Computed values

PET-OMat-S (machine-learned potential) run on WIrCo2 in Cmcm, -1.6% biaxial strain in the (010) plane finished: cell volume per atom = 12.4 A^3/atom
PBEsol run on Cd₂As₃I in C2/c finished: cell volume per atom = 26.3 A^3/atom [expt.: volume 26.35 Å³/atom (diffraction)]
PBEsol run on Heusler TiCo2Al in Fm-3m finished: cell volume per atom = 11.9 A^3/atom
SevenNet-0 (machine-learned potential) run on CoNi4Al5 in P3m1, at 4 GPa finished: cell volume per atom = 12.8 A^3/atom
r2SCAN run on HgCsSbCl₆ in P312 finished: cell volume per atom = 36.1 A^3/atom
PET-OMAD-S (machine-learned potential) run on Pb₄SSe₂Te in F222, -1.5% biaxial strain in the (110) plane finished: cell volume per atom = 28.7 A^3/atom
PBEsol run on Mn2AlGa in P4/mmm finished: cell volume per atom = 12.3 A^3/atom
rev-vdW-DF2 run on BiInSb₂S₃Te₃ in Pm finished: cell volume per atom = 28.7 A^3/atom